Na$_2$CsF$_3$ in Immm
functional: SevenNet-l3i5 (machine-learned potential)
volume: 18.3 Å³/atom

Sc2Rh4Ag2B in I4/mmm
functional: DFT-HSE06
volume: 14.8 Å³/atom

Hg$_2$Zn$_2$Cd$_2$S$_3$Se$_3$ in Cm
functional: DFT-r2SCAN
volume: 25.2 Å³/atom

ordered Ge$_{0.8}$Si$_{0.2}$ in I4$_1$/amd
functional: DFT-HSE06
volume: 22.3 Å³/atom

NiPt$_5$ in Pm
functional: DFT-PBEsol
volume: 14.5 Å³/atom

Ca3Ga2Ge4 in C2/m
functional: DFT-r2SCAN
volume: 22.2 Å³/atom

CoV$_{11}$ in Immm
functional: DFT-PBEsol
volume: 12.6 Å³/atom

Sn$_4$TiS$_9$Se in Cm
functional: rVV10
volume: 23.3 Å³/atom

Ga5N3As2 in C2
functional: PET-MAD-S 1.6 (machine-learned potential)
volume: 15.2 Å³/atom

Cd2SiF8 in C2/m
functional: DFT-r2SCAN
volume: 12.5 Å³/atom

InNi$_2$La$_2$ in P4/mbm
functional: DFT-r2SCAN
volume: 22.5 Å³/atom

Mo$_4$NbTa$_2$Ti in R$\bar{3}$m
functional: DFT-r2SCAN
volume: 16.4 Å³/atom

Ag$_2$CaGeS$_4$ in I222
functional: DFT-HSE06
volume: 22.4 Å³/atom

Zr$_3$PbO$_7$ in P2$_1$/m
functional: DFT-r2SCAN
volume: 14.9 Å³/atom

Fe$_2$BaSe$_4$ in I4/m
functional: DFT-r2SCAN
remark: not the ground state; doubtful
volume: 23.3 Å³/atom

LaScCu2Ni2 in P-3m1
functional: DFT-PBEsol
volume: 16.9 Å³/atom

NbTi$_2$Sb in P4/mmm
functional: DFT-r2SCAN
volume: 18.1 Å³/atom

ordered Ta$_{0.25}$Nb$_{0.75}$Ir$_2$ in P1
functional: DFT-r2SCAN
volume: 15.4 Å³/atom

CuAg$_5$ in P4/mmm
functional: DFT-PBEsol
volume: 15.8 Å³/atom

TaSi$_2$C$_3$ in Cmc2$_1$
functional: r2SCAN+rVV10
volume: 11.3 Å³/atom

Mn4AuC2As in P-6m2
functional: DFT-r2SCAN
volume: 11.8 Å³/atom

ordered MgTe$_{0.25}$S$_{0.75}$ in Cm
functional: DFT-HSE06
volume: 25.1 Å³/atom

diyttrium carbide electride
functional: DFT-PBEsol
volume: 22.2 Å³/atom
experiment: volume = 22.71 Å³/atom (diffraction)

AgSr$_4$ in Fdd2
functional: PET-OMAD-S (machine-learned potential)
volume: 46.8 Å³/atom